1T-titanium(IV) sulfide, ε_[0001] = -2%, uniaxial; r²SCAN (remark: doubtful: the gap is so narrow that the bands may be crossed or inverted); computed band gap: 0.08 eV [experiment: unstrained TiS2 (P-3m1): band gap = 0.2 eV (approximate, degenerate semiconductor)]
scandium disilicide (No. 63), +3% [010]/[100] shear strain; HSEsol; computed band gap: 0.00 eV
TiCr₂CdO₆ (No. 146); WC; computed band gap: 1.01 eV
RbZn2Cl5 (C2); M05-2X; computed band gap: 8.35 eV
wurtzite cadmium telluride, +1.2% [112̄0]/[11̄00] shear strain; GGA-PBEsol; computed band gap: 0.69 eV [experiment: CdTe (P63mc): band gap = 1.47 eV (film, UV-Vis absorption)]
BiLuLa₃Sb₃ (No. 38), -0.75% biaxial strain parallel to (001); HSE; computed band gap: 0.00 eV
Ag2SiSeTe2 (Cmc21), -0.8% biaxial strain in the (100) plane; PBE0; computed band gap: 1.85 eV
CuV₂ (No. 69), +2.4% biaxial strain parallel to (001); r²SCAN; computed band gap: 0.00 eV
GaMnPdHf (No. 216); SCAN; computed band gap: 0.00 eV
LiKRbSb (No. 187); HSE; computed band gap: 1.04 eV
CoIr₅Ta₂ (No. 38); GGA-PBEsol; computed band gap: 0.00 eV
AgNCO (No. 63), at 8 GPa; rev-vdW-DF2; computed band gap: 1.38 eV
CoPtAl2 (P21), -0.75% uniaxial strain along [100]; GGA-PBEsol; computed band gap: 0.00 eV
CoPd₂Mn (No. 139); HSE12; computed band gap: 0.00 eV
GaPtZrLi (No. 216); HSE12s; computed band gap: 1.65 eV
AlCu₂Ti₃ (No. 123); vdW-DF-cx; computed band gap: 0.00 eV
C₁₈H₄F₄N₄S₄ (No. 2), at 2 GPa; revM06; computed band gap: 3.15 eV
Si₅Ge₆C (No. 156), ε_[0001] = +1.5%, uniaxial; LDA; computed band gap: 0.00 eV
PtZrMoSe6 (P3m1); MGGAC; computed band gap: 0.00 eV
C₉H₉ClO₃ (No. 4), at 2 GPa; r²SCAN; computed band gap: 3.23 eV
Hg₃S₂Se (No. 186), +1% biaxial strain parallel to (0001); B1WC; computed band gap: 0.00 eV
BaTiO3 (Amm2); GW (G₀W₀@PBE); computed band gap: 3.88 eV [experiment: BaTiO3 (tetragonal, P4mm): band gap = 3.3 eV]
ordered CdS₀.₈Se₀.₂ (No. 87), ε_[001] = +1%, uniaxial; HSE; computed band gap: 0.96 eV
TlGaTe2 (Ama2); HSEsol; computed band gap: 1.31 eV [experiment: TlGaTe2 (I4/mcm): band gap = 0.84 eV (thermal gap from electrical transport)]